First-principles data

According to SOGGA, tetragonal GeP has a V/N of 17.1 A^3/atom. In experiments on GeP (C2/m), the volume is 20.75 Å³/atom (90 K, diffraction).

According to PBEsol, NbNi2 (Immm) has a V/N of 12.6 A^3/atom.

According to r2SCAN, V3Al (Pm-3n, cubic) has a V/N of 13.7 A^3/atom.

At the HSE03 level, Ti6SnPb (P-3, trigonal) (superlattice with a 3 + 3 repeat) shows a V/N of 18.1 A^3/atom.

At the PET-OMAD-S (machine-learned potential) level, Ga2BiSb (P-4m2, tetragonal) (superlattice with a 2 + 2 repeat) shows a V/N of 30.0 A^3/atom.

At the HSE06 level, LaLuO3 (P2/m) (1 + 1 superlattice) shows a V/N of 14.7 A^3/atom.

At the LDA level, 4H-GeC (P63mc, hexagonal) shows a V/N of 11.7 A^3/atom.

At the HSE06 level, Zr2Al (Cmcm, orthorhombic) shows a V/N of 20.7 A^3/atom.

At the N12 level, Nb3Te (Pm-3n) shows a V/N of 17.7 A^3/atom.

At the r2SCAN level, Si2Ge2N4SO (Cm, monoclinic) (superlattice with a 1 + 1 repeat) shows a V/N of 13.7 A^3/atom.

According to r2SCAN, BaAuSn (Pnma) has a V/N of 28.8 A^3/atom.

At the SevenNet-0 (machine-learned potential) level, Zr2NbVC2N2 (Pmm2, orthorhombic) (superlattice with a 1 + 1 repeat) shows a V/N of 11.4 A^3/atom.

According to AM05, rutile TiO2 (P42/mnm, tetragonal) has a V/N of 10.4 A^3/atom. Experiment gives it a volume of 10.41 Å³/atom (diffraction).

At the optB88-vdW level, Rb2Pt3Se2S2 (Cmmm, orthorhombic) (superlattice with a 2 + 2 repeat) shows a V/N of 25.8 A^3/atom.

According to PET-OMat-S (machine-learned potential), PbSi5 (P21/m, monoclinic) has a V/N of 23.2 A^3/atom.

According to HSE06, Sr2AlInBi4 (Pmma, orthorhombic) (superlattice with a 2 + 2 repeat) has a V/N of 30.4 A^3/atom.

According to r2SCAN, Mo2NiPt (Pmm2, orthorhombic) (superlattice with a 1 + 1 repeat) has a V/N of 14.1 A^3/atom.

According to PBEsol, Ta5Mn (Cmmm) has a V/N of 16.5 A^3/atom.

According to PET-OMat-S (machine-learned potential), Ti2Fe2Ir2AlGa (P-4m2, tetragonal) (superlattice with a 2 + 2 repeat) has a V/N of 13.4 A^3/atom.

At the PET-OMAD-S (machine-learned potential) level, Y2C3N6 (C2/m) shows a V/N of 12.5 A^3/atom.

At the MACE-MPA-0 (machine-learned potential) level, MgTaPtAu (P4/mmm, tetragonal) (superlattice with a 2 + 2 repeat) shows a V/N of 16.9 A^3/atom.

At the PBEsol level, Fe2CoPt2Ni (P4mm, tetragonal) shows a V/N of 12.5 A^3/atom.

At the PBEsol level, rock-salt MgSe shows a V/N of 20.2 A^3/atom.

At the r2SCAN level, Hg2OTe (I-42d) shows a V/N of 25.1 A^3/atom.

At the r2SCAN level, V6AlGa (Pm-3, cubic) (superlattice with a 1 + 1 repeat) (remark: doubtful) shows a V/N of 13.6 A^3/atom.

According to PET-OMat-S (machine-learned potential), CaMgCu2 (P4/mmm) has a V/N of 18.9 A^3/atom.

At the PBEsol level, ScN (P42/mnm, tetragonal) shows a V/N of 14.5 A^3/atom. Experimentally, ScN (Fm-3m) has a volume of 11.39 Å³/atom (diffraction).

According to SevenNet-l3i5 (machine-learned potential), Nb2B3 (Cmcm, orthorhombic) has a V/N of 10.2 A^3/atom.

According to PBEsol, Ba2AgIrS4 (Amm2, orthorhombic) (superlattice with a 2 + 2 repeat) has a V/N of 24.7 A^3/atom.

At the rSCAN level, MoWAl10 (P321, trigonal) (superlattice with a 2 + 2 repeat) shows a V/N of 15.1 A^3/atom.

According to PET-OMat-S (machine-learned potential), D03 Fe3Ga has a V/N of 11.9 A^3/atom. As measured, Fe3Ga (Pm-3m) has a volume of 12.67 Å³/atom (diffraction).

According to r2SCAN, PtAuIn3 (P2/m, monoclinic) (superlattice with a 1 + 1 repeat) has a V/N of 21.3 A^3/atom.